Computed values

L12-ordered AgCu<sub>3</sub>, -2% biaxial strain in the (001) plane
functional: PET-OMat-S (machine-learned potential)
volume: 13.2 Å³/atom

Ga<sub>3</sub>AsSb<sub>2</sub> (space group Imm2)
functional: DFT (PBEsol)
volume: 26.5 Å³/atom

GaCuSi (space group P4/nmm)
functional: DFT-LDA
volume: 15.2 Å³/atom

FeMnCaP<sub>2</sub> (space group I-4m2)
functional: DFT (PBEsol)
volume: 14.2 Å³/atom

hcp Pt (space group P63/mmc)
functional: DFT (PBEsol)
volume: 15.1 Å³/atom
experiment: Pt (Fm-3m): volume = 15.09 Å³/atom (diffraction)

RuFe<sub>7</sub> (space group P-6m2), at 8 GPa
functional: r2SCAN meta-GGA
remark: doubtful
volume: 10.1 Å³/atom

Al<sub>6</sub>TaTi (space group C2/m)
functional: PET-OMat-S (machine-learned potential)
volume: 15.9 Å³/atom

In<sub>2</sub>AuCu<sub>2</sub> (space group P3m1), -2% biaxial strain in the (10-10) plane
functional: DFT (PBEsol)
volume: 17.2 Å³/atom

AlTl<sub>4</sub>InSb<sub>6</sub> (space group Cm)
functional: DFT (PBE)
volume: 37.0 Å³/atom

Sn<sub>4</sub>S<sub>7</sub>Te (space group R3m)
functional: MACE-MPA-0 (machine-learned potential)
volume: 25.3 Å³/atom

HfCrFe2 (space group P4/mmm), -3.6% uniaxial strain along [001]
functional: r2SCAN meta-GGA
volume: 12.9 Å³/atom

CuSn<sub>2</sub> (space group I4/mmm)
functional: DFT (PBE)
volume: 22.1 Å³/atom

zinc tin nitride (ZnSnN<sub>2</sub>) (space group Ima2)
functional: DFT-LDA
volume: 16.4 Å³/atom

beta-zirconium nitride iodide, -1% biaxial strain in the (0001) plane
functional: r2SCAN+rVV10
volume: 20.8 Å³/atom

In<sub>8</sub>Te<sub>2</sub>Se<sub>3</sub>S<sub>3</sub> (space group P3m1)
functional: PBE+D3(BJ)
volume: 29.7 Å³/atom

Fe<sub>3</sub>Mn (space group P4/mmm)
functional: RPBE
volume: 11.5 Å³/atom

CoNi4Si10 (space group C2/m)
functional: DFT (PBE)
volume: 13.3 Å³/atom

cubic perovskite rubidium nickel fluoride
functional: SevenNet-l3i5 (machine-learned potential)
volume: 14.1 Å³/atom
experiment: RbNiF3 (P63/mmc): volume = 14.09 Å³/atom (diffraction)

CuAu-ordered InGaSb2 (space group P-4m2)
functional: rev-vdW-DF2
volume: 33.3 Å³/atom

KAgH2O2 (space group Amm2), at 6 GPa
functional: DFT (PBE)
volume: 11.8 Å³/atom

V<sub>3</sub>HfO<sub>8</sub> (space group Immm)
functional: r2SCAN meta-GGA
volume: 10.4 Å³/atom

Mn<sub>4</sub>O<sub>3</sub>S<sub>3</sub> (space group R32), -1.5% biaxial strain in the (0001) plane
functional: DFT (PBE)
volume: 12.9 Å³/atom

Hg<sub>2</sub>CuZr (space group F-43m), +1% biaxial strain in the (001) plane
functional: r2SCAN meta-GGA
volume: 18.8 Å³/atom
experiment: unstrained Hg2CuZr (F-43m): volume = 21.07 Å³/atom (diffraction)

β-MnNi
functional: rSCAN
volume: 12.4 Å³/atom
experiment: volume = 13.23 Å³/atom (diffraction)